Simulation summary

Formula & Symmetry & Case & Theory & Remark & Computed energy gap [eV] & measured \\
\hline
ReSnW2S8 & P3m1 & - & PBE+D3(BJ) & - & 0.0 & - \\
sulfur & P3121 & biaxial ε∥ = +0.75%, (0001) plane & PBE+D3(BJ) & - & 1.9 & unstrained S (Fddd): band gap 2.65 eV (direct) \\
In2MoO6 & P-31m & - & GGA-PBEsol & - & 2.0 & - \\
PZT 50/50 & Pmm2 & - & PBE+U & - & 2.5 & - \\
sodium aurate & C2/m & - & r2SCANh & - & 2.5 & - \\
La2ScAlO6 & P4/mmm & - & GGA-PBE & - & 3.0 & - \\
TiLaKO4 & P4/nmm & pressurized to 7.5 GPa & AM05 & - & 2.6 & TiLaKO4 (P4/nmm) at ambient pressure: band gap 4.09 eV (powder) \\
gallium(III) sulfide & Imm2 & pressurized to 4 GPa & PW91 & - & 1.7 & Ga2S3 (Cc) at ambient pressure: band gap 3.2 eV \\
NbCl2Br2 & Cm & pressurized to 3 GPa & PBE0@PBE & - & 2.3 & - \\
CaH4CdO4 & - & nanosheet & HSE03 & - & 4.1 & - \\
Sn2CuAu & P-3m1 & biaxial ε∥ = +2%, (0001) plane & GGA-PBEsol & - & 0.0 & - \\
Ga2In3AsN6 & P3m1 & - & GGA-PBE & - & 0.0 & - \\
Ba2PCl & R-3m & - & revTPSS & - & 1.1 & - \\
HfGeZrTiO8 & I-4 & - & HSE & - & 4.9 & - \\
α-NaFeO2-type potassium bismuth sulfide & - & P2/m atomic arrangement with 50% mixed pairs & HSE06@PBE & - & 2.1 & KBiS2 (R-3m): band gap 1.55 eV (powder, diffuse reflectance) \\
Ga4Sb3P & P-43m & +1% biaxial strain in the (001) plane, other dimensions held & r²SCAN & doubtful: the gap is so narrow that the bands may be crossed or inverted & 0.1 & - \\
BaSrTi2O6 & Cm & - & PW91 & - & 2.1 & Ba0.5Sr0.5TiO3 (alloy, Pm-3m): optical gap 3.05 eV (film, spin-coated at 5500 rpm on Si(100), annealed 850 C, reflectance Tauc plot) \\
lanthanum dititanate & Cmc21 & - & r²SCAN & - & 3.3 & La2Ti2O7 (monoclinic perovskite, P21): band gap 3.8 eV \\
palladium diarsenide & I4/mmm & +2.4% (001) biaxial strain, out-of-plane dimension fixed & LDA (VWN) & - & 0.0 & - \\
hexagonal zinc selenide & - & biaxial ε∥ = +1.5%, (0001) plane & PBE0@PBE & - & 2.8 & unstrained ZnSe (wurtzite, P63mc): band gap 2.83 eV \\
TaTiSi4 & P21/m & biaxial ε∥ = -0.5%, (001) plane & DFT-LDA & - & 0.0 & - \\
Ag2Nb & I4/mmm & pressurized to 9 GPa & GGA-PBE & - & 0.0 & - \\
Hf2Ge & I4/mcm & +1.5% biaxial strain in the (100) plane & r²SCAN & - & 0.0 & unstrained Hf2Ge (I4/mcm): band gap 0 eV (metallic, no gap) \\
Ga2InP3 & P3m1 & - & HSEsol & - & 1.8 & - \\